DFT results

With a calculation of effective masses (r2SCAN on HSE06's structure, without spin-orbit coupling), we obtain for O6SnTeZn (space group P312) an average hole effective mass of 3.84 m_0, an electron DOS mass of 0.26 m_0, an effective electron mass m_n* in the direction of lowest mass of 0.26 m_0, an electron effective mass in the heaviest direction of 0.29 m_0, an energy of the next band above the CBM at the same k-point, relative to the CBM of 4.38 eV and a m*_DOS,h of 12.72 m_0.
With r2SCAN+rVV10, averaged at 300 K, we obtain for BrMnSbTe2 (space group P3m1) an average hole effective mass of 0.78 m_0.
With r2SCAN, we obtain for sodium niobium sulfide (NaNbS2) (space group P6_3/mmc) a ρ of 4.20 g cm⁻³, an E_hull (compound itself excluded from the hull) of 6 meV/atom and an atomization energy per atom of 4.78 eV per atom.
Calculations on calcium antimonide (CaSb2) (space group P2_1/m) with r2SCAN yield a volume per atom of 29 Å^3/atom.
With rev-vdW-DF2, we obtain for AcBiOS2 (space group C2/m) a net spin moment of 0.0 Bohr magnetons per atom.
With r2SCAN, we obtain for AgAsHg2O4 (space group Pbam) a volume per atom of 17 Å^3/atom. Experimentally, it has a volume of 16.38 Å³/atom (diffraction).
Calculations on NaP5Si2 (space group C2/m) with r2SCAN+rVV10 yield a ρ of 2.25 g cm⁻³, an E_hull (compound itself excluded from the hull) of 37 meV/atom and an atomization energy per atom of 3.81 eV per atom.
Calculations on Be2K2S4Te (space group C2/m) with r2SCAN yield a net spin moment of 0.0 Bohr magnetons per atom.